Simulation summary

* GePtSiTi (Pmc21), +4.5% biaxial strain in the (001) plane: LDA density of states within about 0.2 eV of the Fermi level 0.609 states/eV per atom
* Si3Sb4 (P63/m), -1.5% uniaxial strain along [1-100]: PBEsol lattice constant c 4.352 Å, density 4.340 g/cm³, mean distance to the nearest neighbour 2.620 Å, shortest distance from Si to its first shell of neighbours 2.600 Å, longest distance from Si to its first shell of neighbours 2.660 Å, mean transverse strain 0.440 %
* ordered Ga0.5Al0.5As (P3m1), at 0.5 GPa: PBE electron effective mass 0.06 electron masses
* 2H-BaMnO3 (P63/mmc), no spin: PBEsol calculated band gap 0.00 eV
* RuCu2Al6 (I4/mmm): r²SCAN lattice constant a 4.064 Å, lattice constant c 17.57 Å, density 4.465 g/cm³, mean distance to the nearest neighbour 2.492 Å, shortest distance from Al to its first shell of neighbours 2.473 Å, longest distance from Al to its first shell of neighbours 2.534 Å
* Al7V5Y (Imm2): PBE lattice constant a 5.288 Å, lattice constant b 8.851 Å, lattice constant c 9.121 Å
* O2SnZn, sheet: LDA calculated band gap 2.41 eV
* Tb2MnVO6 (P21/c): PBE+U formation energy -3.17 eV per atom
* ordered InP0.25As0.75 (Pmm2), +3.6% biaxial strain in the (001) plane: PBE volume 29.7 Å³ per atom
* GeSiW (I4mm), +0.75% biaxial strain in the (100) plane: PBEsol volume 14.3 Å³ per atom
* ScAlO3 (R3c): PBE (remark: doubtful: the result may have an error that comes from the set-up or the analysis) electron effective mass 2.85 electron masses
* Cu2InLu (Fm-3m), on the lattice of LuAu2In: PBEsol density of states within about 0.2 eV of the Fermi level 0.396 states/eV per atom, mean Fermi velocity 7.219 10⁵ m/s
* AuBrGaN (R3m): r²SCAN formation energy 0.14 eV per atom
* hcp Pb: PBEsol volume 29.7 Å³ per atom; vs experiment: volume 29.31 Å³/atom (diffraction)
* InNPSc (P3m1), +2.25% biaxial strain in the (0001) plane, other dimensions held: HSE06 calculated smallest direct gap 1.829 eV
* Ir2RuSi6 (I4/mmm): rSCAN density of states within about 0.2 eV of the Fermi level 0.414 states/eV per atom